compound, space group, case, theory, atomic volume [Å³ per atom], experiment
Li2TeO3, #9, -1% equibiaxial strain in (100), LDA, 11.6, unstrained Li2TeO3 (C2/m): volume = 27.53 Å³/atom (diffraction)